Stillinger-Weber (force field) gives hexagonal ordered Cd$_{0.5}$Zn$_{0.5}$S (P6$_{3}$mc) a volume per atom of 22.2 A^3/atom. PET-MAD-S 1.6 (machine-learned potential) gives orthorhombic tungsten molybdenum oxide (W$_{2}$MoO$_{9}$) (Cmmm) a volume per atom of 14.9 A^3/atom. LDA gives trigonal InAsAl$_{2}$P$_{4}$ (P3m1) a volume per atom of 21.5 A^3/atom. PET-OMat-S (machine-learned potential) predicts that tetragonal cerium iron cobalt phosphide (CeFeCoP$_{2}$) (I$\bar{4}$m2) has a volume per atom of 14.9 A^3/atom. PBE predicts that cubic Au-Bi compound Au$_{2}$Bi (Fd$\bar{3}$m) has a volume per atom of 22.0 A^3/atom. In the lab, it shows a volume of 20.87 Å³/atom (diffraction). MACE-MPA-0 (machine-learned potential) gives tetragonal V-Mn-Al compound VMn$_{2}$Al (P4$_{2}$/mmc) a volume per atom of 12.4 A^3/atom. LDA gives 21R-zinc(II) sulfide (R3m configuration 1 prior to optimization) a volume per atom of 18.6 A^3/atom. As measured, ZnS (P63mc) has a volume of 19.81 Å³/atom (diffraction). PBE gives monoclinic Ba$_{2}$Al$_{4}$AsP$_{3}$ (P2$_{1}$) (-1% strain applied along the [100] axis) a volume per atom of 25.1 A^3/atom. PET-OMAD-S (machine-learned potential) gives Ca2TiSiO6 (Fm-3m) a volume per atom of 10.1 A^3/atom. When Ca2TiSiO6 (Fm-3m) is measured, the volume is 10.17 Å³/atom (diffraction). GFN1-xTB (tight binding) predicts that trigonal ordered Sn$_{0.25}$Ge$_{0.75}$ (P3m1) (+1% equibiaxial strain in (11$\bar{2}$0)) has a volume per atom of 26.4 A^3/atom. r2SCAN gives tetragonal sodium lanthanum zirconium oxide (NaLaZr$_{2}$O$_{6}$) (P4/mmm) a volume per atom of 13.9 A^3/atom. PBE predicts that orthorhombic vanadium silicide (VSi) (Cmmm) has a volume per atom of 13.0 A^3/atom. SevenNet-l3i5 (machine-learned potential) gives trigonal magnesium cadmium zinc telluride (MgCdZnTe$_{3}$) (P3m1) (+0.5% equibiaxial strain in (0001)) a volume per atom of 33.7 A^3/atom. GFN1-xTB (tight binding) predicts that monoclinic Al$_{10}$P$_{8}$SbAs (Pm) has a volume per atom of 21.8 A^3/atom. MACE-MPA-0 (machine-learned potential) predicts that orthorhombic LuTaO$_{4}$ (lutetium orthotantalate) (Cmc2$_{1}$) (under 10 GPa) has a volume per atom of 12.3 A^3/atom. In the lab, LuTaO4 (P2/c) at ambient pressure shows a volume of 11.92 Å³/atom (diffraction). PBEsol predicts that tetragonal strontium titanium niobium oxide (Sr$_{2}$TiNbO$_{6}$) (P4/mmm) (+1.6% strain applied along the [001] axis) has a volume per atom of 12.5 A^3/atom.